Computed values

BaSiO3 (R-3m) | CHGNet 0.3.0 (machine-learned potential) | volume: 12.3 Å³ per atom
Ba3In2Se6 (I4/mmm) | MACE-MPA-0 (machine-learned potential) | volume: 33.1 Å³ per atom
SiO2 (P2_1/c), -3% (001) biaxial strain | r2SCAN (remark: doubtful) | volume: 15.1 Å³ per atom [lab value: unstrained SiO2 (P3221): volume 12.58 Å³/atom (298 K, diffraction)]
MnTiVO4 (Cm), -0.8% biaxial strain in the (010) plane | PBEsol | volume: 10.1 Å³ per atom
Hf3NbO8 (Cmmm), +1.5% uniaxial strain along [010] | PET-MAD-S 1.6 (machine-learned potential) | volume: 10.7 Å³ per atom
MoW2Al6 (C222), P = 6 GPa | TM | volume: 14.6 Å³ per atom
TaNb2Ni2Al7 (Cm), P = 16 GPa | PBEsol | volume: 13.6 Å³ per atom
Co2PtNi2Al3 (Pmm2) | MACE-MPA-0 (machine-learned potential) | volume: 12.3 Å³ per atom